Calculated properties

DFT (r2SCAN) predicts that Sr3SiO (Imma) has a cell volume per atom of 25.7 Å³/atom. In experiments on Sr3SiO (Pnma), the volume is 25.54 Å³/atom (diffraction).

DFT-PBEsol gives CsKMg2SbAs (Imm2) a cell volume per atom of 31.5 Å³/atom.

BEEF-vdW predicts that InAsS (P21/m) (+1.6% uniaxial strain along [100]) has a cell volume per atom of 24.7 Å³/atom.

hybrid DFT (HSE06) predicts that Ca3As2P (P-62m) has a cell volume per atom of 25.6 Å³/atom.